{"compound": "19H-SiC", "lab value": "volume 10.34 Å³/atom (diffraction)", "method": "PBE", "average volume per atom [Å³ per atom]": 10.5}
{"compound": "V2MoO8", "system": "ultrathin sheet, uniaxial ε = -0.5% along the shortest lattice translation", "method": "PBE", "remark": "doubtful", "VBM depth below vacuum [eV]": 8.42}